As measured, Ca3Sc2Si3O12 (Ia-3d) has a volume of 11.49 Å³/atom (diffraction). According to r2SCAN, calcium scandium silicate garnet has a volume of 11 Å³ per atom.
At the r2SCAN+U level, Ni7O8 (Cmmm) shows a calculated band gap of 0.0 eV.
According to r2SCAN+rVV10, KCuHfS3 (Cmcm) has a formation energy of -1.5 eV per atom.
At the r2SCAN level, Ag3AsCl6 (C2/m) shows a calculated least direct gap of 1.44 eV.
At the r2SCAN+D4 level, S6O (P21) shows a magnetic moment of 0.0 μB per atom.
According to r2SCAN, SnSe (Immm) has a magnetic moment of 0.0 μB per atom.
At the r2SCAN+U level, Mn2BrCl3 (P2_1) shows a largest altermagnetic splitting of 0.29 eV, a mean altermagnetic splitting of 0.066 eV and a lead of the best altermagnetic order over the best other of 12.4 meV per magnetic atom.
According to r2SCAN, KBaTa2S6 (P-3) has a magnetic moment of 0.0 μB per atom.
At the r2SCAN level, CrRe2Ir2 (P63/mmc) shows a shear modulus of 179 GPa and a Young's modulus of 449 GPa.
At the rev-vdW-DF2 level, AcCl2F (P6_3/mmc) shows a formation energy of -3.2 eV per atom.
At the r2SCAN+rVV10 level, KV2F6 (Ima2) shows a largest atomic moment of 1.94 μB, a magnetisation of 0.42 T, a size of the spin polarisation at Fermi level of 100 % and a lead of parallel spins over the best other order of 27 meV per magnetic atom.
According to r2SCAN+rVV10, Cs2GaTeI3 (Amm2) has a density of 4.61 g/cm³, an energy above competing phases of 96 meV/atom and a cohesive energy of 2.79 eV/atom.
When KNO3 (Pnma) is measured, the cohesive energy is 1804.1 kJ/mol (enthalpy of atomisation at 298.15 K). When KNO3 (niter, orthorhombic, Pnma) is measured, the density is 2.1 g/cm³. According to PBE, phase III nitrate of potash has a density of 2.01 g/cm³, an energy above competing phases of -251 meV/atom and a cohesive energy of 4.11 eV/atom.
According to PBE, HfTa2Rh4Al (P4/mmm) has a density of 12.92 g/cm³, an energy above competing phases of -1 meV/atom, a cohesive energy of 6.87 eV/atom and a states at Fermi level of 0.43 per eV per atom.
According to the learned potential PET-MAD, at its own relaxed structure and not DFT's, Na2LiSe3 (P1) has a volume in a learned potential, at its own relaxed structure of 24.14 Å³ per atom, a formation energy in a learned potential, at its own relaxed structures of -0.986 eV per atom and an energy above rivals in a learned potential, at its own relaxed structures of 48 meV per atom.
At the r2SCAN+rVV10 level, Ni2MnO6 (P-31m) shows a shear modulus of 50 GPa and a Young's modulus of 125 GPa.
At the HSE06 level, CsHg2AlF6 (Pmmm) shows a calculated band gap of 2.4 eV.
At the r2SCAN level, La12Ru2Cu2Ag3 (Immm) shows a density of 6.86 g/cm³, an energy above competing phases of 51 meV/atom, a cohesive energy of 4.20 eV/atom and a states at Fermi level of 0.78 per eV per atom.
At the r2SCAN+U level, Rb3CrO(CO3)2 (P2/m) shows a magnetic moment of 0.0 μB per atom.
According to PBE, AgInP2Se6 (P-31c) has a formation energy of -0.2 eV per atom.
At the r2SCAN+U level, K4Mn3F11 (Pm) shows a formation energy of -3.0 eV per atom.
According to r2SCAN, KCaO3(O2)2 (C2) has a largest atomic moment of 0.31 μB and a magnetisation of 0.00 T.
According to r2SCAN, lanthanum cobalt phosphide oxide (P4/nmm) has a density of 6.22 g/cm³, an energy above competing phases of -55 meV/atom, a cohesive energy of 5.82 eV/atom and a states at Fermi level of 0.22 per eV per atom.
At the r2SCAN level, RbTl3Br4 (P3m1) shows a volume of 40 Å³ per atom.
According to r2SCAN, Lu2NbO5(OH) (Pc) has a calculated least direct gap of 4.14 eV.
At the r2SCAN level, ilmenite-type NiMnO3 (R-3) shows a formation energy of -1.7 eV per atom.
According to r2SCAN+U, BaNi2F6 (Pnma) has a largest atomic moment of 1.74 μB, a magnetisation of 0.00 T and a lead of parallel spins over the best other order of -27 meV per magnetic atom.
According to r2SCAN, thorium(IV) silicate (I4_1/a) has a calculated band gap of 5.3 eV.
At the r2SCAN+rVV10 level, Li5AsTe (P6_3/mmc) shows a formation energy of -0.9 eV per atom.
At the HSE06 level, Pb3S2I2 (R-3m) shows a calculated least direct gap of 1.57 eV.
At the r2SCAN level, K2La2MnO5 (R3m) shows a density of 4.67 g/cm³, an energy above competing phases of 40 meV/atom and a cohesive energy of 5.34 eV/atom.
According to an independent-particle absorption spectrum (r2SCAN, shifted to HSE06's gap), ThFe4P12 (Im-3) (gap: HSE06, wavelength: 589, thickness: 500) has a calculated height of the onset of absorption above the band gap of 1.00 eV, a spread of the onset of absorption between polarisations of 0.00 eV, an absorption coefficient at 589 nm of 1.61 per μm and a limiting solar efficiency of a film 500 nm thick of 10.2 %.